Within HSE06+D3, monoclinic Sr2CaBr6 in C2/m, No. 12 (+1.5% uniaxial strain parallel to [001]) is found to have a theoretical energy gap of 5.47 eV. monoclinic gold trichloride in P2_1/c, No. 14 ((001)-plane biaxial strain: +1.5%) was studied in rev-vdW-DF2, where its mean atomic volume equals 26.2 Å^3/atom. Experiment gives unstrained AuCl3 (P21/c) a volume of 26.81 Å³/atom (diffraction). Within DFT-PBEsol, orthorhombic Al5N3PAs in Imm2, No. 44 ((010)-plane biaxial strain: +1%) is found to have an electronic DOS in a window of about ±0.2 eV centered on the Fermi energy of 0.050 states/eV per atom. GaAlSb2 in Cm was studied in DFT-r2SCAN, where its mean atomic volume equals 29.2 Å^3/atom. Within vdW-DF3-opt1, tetragonal carbon dioxide in P4_2/mnm, No. 136 (remark: without LO-TO splitting) is found to have an ω_max(Γ) of 2324 1/cm. When CO2 (alpha-CO2 (cubic), Pa-3) is measured, the highest zone-centre phonon is 2344 cm⁻¹ (film, 65 K, infrared transmission spectroscopy). rhombohedral In2Al5As4P3 in R3m, No. 160 was studied in DFT-PBEsol, where its enthalpy of formation equals -0.38 eV per atom. monoclinic hafnium(IV) chloride in P2/c, No. 13 ((001)-plane biaxial strain: +1%) was studied in PET-MAD-S 1.6+D3(BJ) (machine-learned potential), where its E_strained − E_unstrained equals 0.328 meV/atom and its mean in-plane normal stress in the tension-positive convention equals 0.184 GPa. orthorhombic PbLa2O4 in Cmcm, No. 63 was studied in SevenNet-l3i5 (machine-learned potential), where its mean atomic volume equals 18.3 Å^3/atom.